crystal & symmetry & expt. & functional & result \\
\hline
TiS$_2$ & R$\bar{3}$m, No. 166 & - & r2SCAN+rVV10 & energy separation ΔE to the next valence band 0.00 eV \\
PaHICl & R3m, No. 160 & - & r2SCAN+rVV10 & average volume of protactinium atoms by Bader partitioning 20.7 Å3; average volume of hydrogen atoms by Bader partitioning 6.9 Å3; average volume of iodine atoms by Bader partitioning 39.0 Å3; average volume of chlorine atoms by Bader partitioning 29.4 Å3 \\
BaPbF$_4$ & P4/mmm, No. 123 & - & r2SCAN shifted to the HSE06 gap+SOC & ordinary index n$_o$ at 589 nm (E ⊥ c) 1.69; refractive index n$_c$ at 589 nm 1.68 \\
LiAgRhF6 & P-31c & - & r2SCAN & formation energy from the elements -2.0 eV/atom \\
NiPt3B2 & Pm & - & r2SCAN & average Ni Bader charge 0.28 e; average Pt Bader charge -0.29 e; average B Bader charge 0.30 e \\
LaAl(PO$_4$)$_2$ & P$\bar{3}$, No. 147 & - & r2SCAN & convex hull distance ΔE$_{hull}$ 24 meV atom⁻¹; cohesion energy 6.14 eV/atom; ρ$_{calc}$ 4.25 g/cc \\
LaMnAl4 & Pmma & - & r2SCAN & formation energy from the elements -0.4 eV/atom \\
AlB2-type HfB$_2$ & P6/mmm, No. 191 & shear modulus = 223 GPa (ceramic), Young's modulus = 500 GPa (polycrystal), Poisson's ratio = 0.12 (polycrystal), density = 11.2 g/cm³ (hexagonal, theoretical density), bulk modulus = 222 GPa & r2SCAN & shear modulus 252 GPa; tensile modulus 570 GPa; transverse contraction ratio 0.13; ρ$_{calc}$ 11.2 g/cc; bulk modulus B 256 GPa; Ranganathan–Ostoja-Starzewski anisotropy index 0.15 \\
KBiMgBr$_6$ & P312, No. 149 & - & r2SCAN+rVV10 & C$_{11}$ 36.0 GPa; C$_{12}$ 20.0 GPa; C$_{13}$ 12.3 GPa; C$_{33}$ 16.6 GPa; C$_{44}$ 8.1 GPa; C$_{15}$ 3.7 GPa \\
BaCaAsCl & R3m, No. 160 & - & r2SCAN+rVV10 & formation energy from the elements -2.0 eV/atom \\
(NS2)(AsF6) & C2/m & - & r2SCAN+rVV10 & electron effective mass 2.90 m0 \\
RhZnGa & Pmmm & - & r2SCAN & minimum rhodium–gallium bond distance d$_{min}$ 2.50 Å; minimum rhodium–zinc bond distance d$_{min}$ 2.57 Å \\
CoPd$_7$ & I4/mmm, No. 139 & - & r2SCAN & Co 3d electron count per atom (filled states) 7.5; DOS-weighted average of E − E$_F$ over occupied Co 3d states -2.79 eV; Pd 4d electron count per atom (filled states) 9.3; DOS-weighted average of E − E$_F$ over occupied Pd 4d states -2.64 eV \\
LaAg$_{10}$Zn$_2$ & Fmmm, No. 69 & - & r2SCAN & electric field gradient V$_{zz}$ at La -1.78 ×10²¹ V/m²; η$_Q$(La) 0.95; modulus of the lanthanum nuclear quadrupole coupling e²Qq/h 8.89 MHz; highest La NQR frequency 1.72 MHz; electric field gradient V$_{zz}$ at Zn -1.90 ×10²¹ V/m²; η$_Q$(Zn) 0.09 \\
TaGaAl$_2$ & I4/mmm, No. 139 & - & r2SCAN & smallest aluminum–aluminum separation d$_{min}$ 2.70 Å; minimum tantalum–gallium bond distance d$_{min}$ 2.70 Å \\
SrMg2Zn2Ga2 & R-3m & - & r2SCAN & interband contribution to ε$_2$ at 3 eV 17; interband contribution to ε$_2$ at 5 eV 4.7 \\